Simulation summary

Calculations on the (100) surface of MgYSn2 (I4/mmm) (9.0 Å film) with SCAN+rVV10 yield a workfunction of 3.5 eV.
Calculations on a (010)-oriented film of NbAgRb₂S₄ (about 14 Å thick) with DFT-PBEsol yield an electron affinity (EA) of 3.2 eV.
Calculations on Pb₃Sn (I4̄2d) with hybrid DFT (HSE06) yield an E_form of 0.1 eV per atom.
With WC, we obtain for neutral Co on the vanadium site in Ga₃Co₂V (P4/mmm) (24-atom cell) (remark: doubtful: the run may have ended in a false, metastable or unconverged electronic or spin state) a density of states N(E) averaged over approximately EF ± 0.4 eV of 0.786 states/eV per atom, a cell spin magnetic moment of 0.001 μB and a largest single-site spin moment (m_max) of 0.000 μB.
With DFT-PBEsol, we obtain for Sn₃RhIr₂Mg₃ (P6̄2m) a density of states N(E) averaged over approximately EF ± 0.4 eV of 0.434 states/eV per atom.
Calculations on Au₂Ca₄Ge (101̄1) (R3̄m) (12.9 Å film) with hybrid DFT (HSE06) yield a workfunction of 2.7 eV.
Calculations on Sn₄Sr₄O₁₁ (Pm) with DFT (r2SCAN) yield an E_form of -2.4 eV per atom.
With DFT-PBEsol, we obtain for Ga₆VTi₅ (001) (Immm) (17.5 Å film) a density of states N(E) averaged over approximately EF ± 0.2 eV of 0.733 states/eV per atom.
With hybrid DFT (HSE06), we obtain for Mn₃B₂ (101) (P4/mbm) (5.1 Å film) (remark: doubtful: it includes the strain energy of another functional's geometry) a surface energy of 2.3 J/m^2.
Calculations on Zn₂PdBa (110) (Cmcm) (11.8 Å film) with DFT-PBEsol yield a workfunction of 3.7 eV.
Calculations on wurtzite aluminium arsenide (P6₃mc) with GFN1-xTB (tight binding) yield an atomic volume of 22 Å^3/atom. As measured, AlAs (F-43m) has a volume of 22.67 Å³/atom (diffraction).
With DFT (r2SCAN), we obtain for PbIn₂HgI₂Cl₂ (Cm) a reciprocal of the direction-averaged inverse hole effective mass of 0.801 m_0 and a mixing energy relative to HgIn₂PbCl₄ and HgIn₂PbI₄ in the C2/m structure of 9.614 meV/atom.
Calculations on Tl substituting for Si (site 1 of 2) in B3Si (Imma) (1 in 16) with evGW0@r2SCAN yield a calculated electronic gap between occupied and empty levels of 0.732 eV.
With DFT (r2SCAN), we obtain for Ag₄Ac₄O₄SeS₃ (I4mm) an atomic volume of 20 Å^3/atom.
With DFT (r2SCAN), we obtain for an Ag atom occupying a Ni lattice site (11-fold site) in Ni₅Si₂ (P2/m) (1 in 20) a substitution energy of 1.5 eV.
With r2SCAN+SOC, we obtain for BiIrS (Pca2₁) a calculated largest gap near EF of 0.754 eV and a calculated electronic gap between occupied and empty levels of 0.754 eV.
With rVV10, we obtain for a neutral missing Al atom (site 2 of 2) in Al₃Ni₂U (Cmmm) (36-atom cell, from the pure elements) (remark: doubtful: it includes the strain energy of another functional's geometry) a formation energy E_f of 2.2 eV.
With hybrid DFT (HSE06), we obtain for the (101) surface of Zr5VRu4 (P4/mmm) (12.7 Å film) (remark: doubtful) a spin polarization near the Fermi level of -10.43 %.
Calculations on a N atom occupying a C lattice site (next to 3 Hf and 3 Ti) in Ti₂WHfC₄ (R3̄m) (1 in 16) with DFT (r2SCAN) yield a lattice parameter a of 3.124 angstrom, a cell length c of 30.44 angstrom, an average nearest-neighbor distance at the 6-coordinate dopant site of 2.239 angstrom and a ΔV/V (per-atom volumes) of -0.196 %.
With DFT (r2SCAN), we obtain for the (100) surface of ScBiSe3 (P21/m) (13.0 Å film) a calculated band gap of 1.0 eV.
With BEEF-vdW, we obtain for Zn₂ZrSc (010) (Cmcm) (4.7 Å film) (remark: doubtful: it includes the strain energy of another functional's geometry) a surface energy of 1.4 J/m^2.
With r2SCAN+rVV10, we obtain for B substituting for N (next to 4 Hf and 2 Zr) in Hf2ZrTiN4 (P4/mmm) (1 in 16) a substitution energy of 2.6 eV.
With DFT (r2SCAN), we obtain for the neutral Au self-interstitial in AuSbTe₂ (Cmmm) (32-atom cell, from the pure elements) a formation energy E_f of 1.4 eV.
Calculations on a Mo atom occupying a vanadium lattice site in WV (Pm3̄m) (1 in 16) with AM05 (remark: doubtful: it includes the strain energy of another functional's geometry) yield a substitution energy of -0.1 eV.